Computed values

formula  space group  case  functional  remark  result  experimental value
LaHf2N3  P6_3/mmc, no. 194  -  DFT-r2SCAN  -  shear modulus μ 142 GPa; Young modulus 344 GPa  -
MgZnTiO4  P4122  (001) surface  DFT-r2SCAN  -  surface energy per unit area 1.23 J/m^2  -
LiCa3Fe12Ti16O48  Fmm2, no. 42  -  r²SCAN+U  -  atomic volume 10.4 Å^3/atom  -
Ca12Y18ZnGe18  R-3m, no. 166  -  DFT-r2SCAN  -  shear modulus μ 45 GPa; Young modulus 108 GPa  -
Ba2LaBO5(1 1 1)  I4/mcm, no. 140  -  DFT-r2SCAN  -  surface energy per unit area 0.35 J/m^2  -
FeO(OH)  P-1, no. 2  -  r²SCAN+U  -  atomic volume 8.8 Å^3/atom  FeO(OH) (Cmc21): volume = 9.32 Å³/atom (diffraction)
YGaS2  R-3m  -  DFT-r2SCAN  -  atomic volume 24.0 Å^3/atom  -
CoCuAl2  P4/mmm, no. 123  -  DFT-r2SCAN  -  largest atomic magnetic moment 0.91 Bohr magnetons; μ_0M_s 0.00 T; magnitude of the spin polarization at the Fermi level 0.00 %; FM stabilisation energy against the most favourable competing order -11 meV per magnetic atom  -
Ta3W4C2  I4/mmm, no. 139  -  DFT-r2SCAN  -  crystal density 16.96 g/cc; E_compound − E_competing phases 105 meV/atom; atomisation energy per atom 8.18 eV per atom; N(E_F) 0.54 per eV per atom  -
CdBeSiTe4  I-4, no. 82  -  r²SCAN+rVV10  -  net magnetic moment μ 0.00 μB per atom  -
CoCr3N4  P4/mmm, no. 123  -  DFT-r2SCAN  -  crystal density 6.49 g/cc; atomisation energy per atom 4.83 eV per atom; N(E_F) 0.314 per eV per atom  -
InAlSb2  I-42d  -  r²SCAN+rVV10  -  shear modulus μ 27 GPa; Young modulus 69 GPa  -
La2TeO6  P321, no. 150  -  derived from HSE06, and from the study of self-trapping (r²SCAN, with the carrier's self-interaction removed), with any spin-orbit correction  -  calculated electron polaron level relative to the valence band maximum, with any spin-orbit correction to E_g 1.89 eV  -
Bi2MgS4  Fd-3m, no. 227  neutral S-site vacancy  r²SCAN+rVV10  -  net moment change per monovacancy (ΔM_vac) 0.00 Bohr magnetons  -
Sr3Sn2Se5  C2/m, no. 12  -  r²SCAN+rVV10  -  net magnetic moment μ 0.00 μB per atom  -
Ba2AgIn3(0 0 1)  Cm, no. 8  -  DFT-r2SCAN  -  surface energy per unit area 0.41 J/m^2  -
Ba3Ta2O8(11-23)  R-3m, no. 166  -  DFT-r2SCAN  -  surface energy per unit area 0.64 J/m^2  -
Sc3HfC3  I4_132, no. 214  -  DFT (LDA)  -  shear modulus μ 93 GPa; Young modulus 226 GPa  -
BaTi5O11  P21/c  -  DFT-r2SCAN  -  net magnetic moment μ 0.00 μB per atom  -
Rb3DySc2O6(0001)  P6_3/mcm, no. 193  -  HSE06, as a correction to r²SCAN  4f levels left out  HSE06 ionisation potential (IP) for the lowest-energy facet 1.73 eV; EA (HSE06) -3.40 eV  -
Na3AsO3S  R3c, no. 161  -  DFT-HSE06  -  calculated minimum direct band gap 4.82 eV  -
Gd4TiO4Se4  C2/m, no. 12  -  DFT-r2SCAN  -  elongation of the equilibrium crystal shape 1.1; Wulff shape flatness 1.62; area fraction of the dominant facet family in the Wulff shape 33 %; weighted surface energy of the Wulff shape 0.67 J/m^2; E_form (5 nm NP) -2.781 eV per atom; sphericity of the Wulff shape 0.87  -
cubic antiperovskite Ni3CuN  -  -  DFT-r2SCAN  -  largest atomic magnetic moment 0.31 Bohr magnetons; μ_0M_s 0.23 T; magnitude of the spin polarization at the Fermi level 43 %; FM stabilisation energy against the most favourable competing order 9 meV per magnetic atom  -
Sn5O6(1 0 0)  Cc, no. 9  -  DFT-r2SCAN  -  surface energy per unit area 0.04 J/m^2  -
Na5AlO4  Pmmn, no. 59  -  DFT-r2SCAN  -  crystal density 2.52 g/cc; E_compound − E_competing phases 7 meV/atom; atomisation energy per atom 4.01 eV per atom  -
RbLi2Te  R3m, no. 160  -  r²SCAN+rVV10  -  calculated band gap 0.00 eV  -
Hf2PdPtAlSb  R3m, no. 160  -  DFT-r2SCAN  -  formation energy from the elements -0.97 eV per atom  -
GdAg8CuHg14Ga8S32  P1  -  DFT-r2SCAN  -  bulk elastic modulus 61 GPa  -
Zn3TeI4  I-4m2, no. 119  -  DFT-HSE06  -  calculated band gap 3.03 eV  -
MnMoO4(0 1 1)  Cmcm, no. 63  -  DFT-r2SCAN  -  surface energy per unit area 0.40 J/m^2  -
GaVO4  P-1, no. 2  -  r²SCAN+U  -  atomic volume 12.5 Å^3/atom  -
Ca3(PO4)2(01-18)  R-3m, no. 166  -  DFT-r2SCAN  -  surface energy per unit area 0.87 J/m^2  -